Calculated properties

Q: What does PBE+D3(BJ) give for Mo2PtReS8 in P3m1?
A: The magnetic moment per atom is 0.02 μ_B/atom.

Task: estimate the WC result for cubic perovskite O3PbV (remark: doubtful).
Answer: magnetic moment per atom 0.13 μ_B/atom

Experiment gives Fe0.4Ni0.6 (alloy, Fm-3m) a saturation moment per atom of 1.5 μB (magnetisation).
Q: What does WC give for Fe2Ni3 in P-3m1?
A: The magnetic moment per atom is 1.41 μ_B/atom.

Task: estimate the PBE+U result for rhodochrosite (MnCO3) in R-3c (+0.5% uniaxial strain along [11-20]).
Answer: magnetic moment per atom 0.00 μ_B/atom

Q: What does PBEsol give for CuAlSb4O12 in P2/m?
A: The magnetic moment per atom is 0.01 μ_B/atom.

Q: What does PBEsol give for Co2Ru2TaW in Imm2 (remark: doubtful)?
A: The magnetic moment per atom is 0.11 μ_B/atom.

Task: estimate the LDA result for Fe2Ni4GeSi in P4/mmm (+1% biaxial strain in the (001) plane).
Answer: magnetic moment per atom 0.64 μ_B/atom

Task: estimate the LDA+U result for ordered Ba0.5Sr0.5MnO3 in P-6m2 (spin-polarized, FM).
Answer: magnetic moment per atom 0.60 μ_B/atom

Q: What does r²SCAN+rVV10 give for MoSe2Te2V in P3m1?
A: The magnetic moment per atom is 0.17 μ_B/atom.

Task: estimate the r2SCAN result for Sr2RuNbO6 in I4/m (+1.6% biaxial strain in the (001) plane, other dimensions held).
Answer: magnetic moment per atom 0.10 μ_B/atom

Q: What does PBE+U give for CoGe2Mg2O7 in P-42_1m?
A: The magnetic moment per atom is 0.00 μ_B/atom.

Q: What does r²SCAN+rVV10 give for CrNSiW in Pmm2?
A: The magnetic moment per atom is 0.35 μ_B/atom.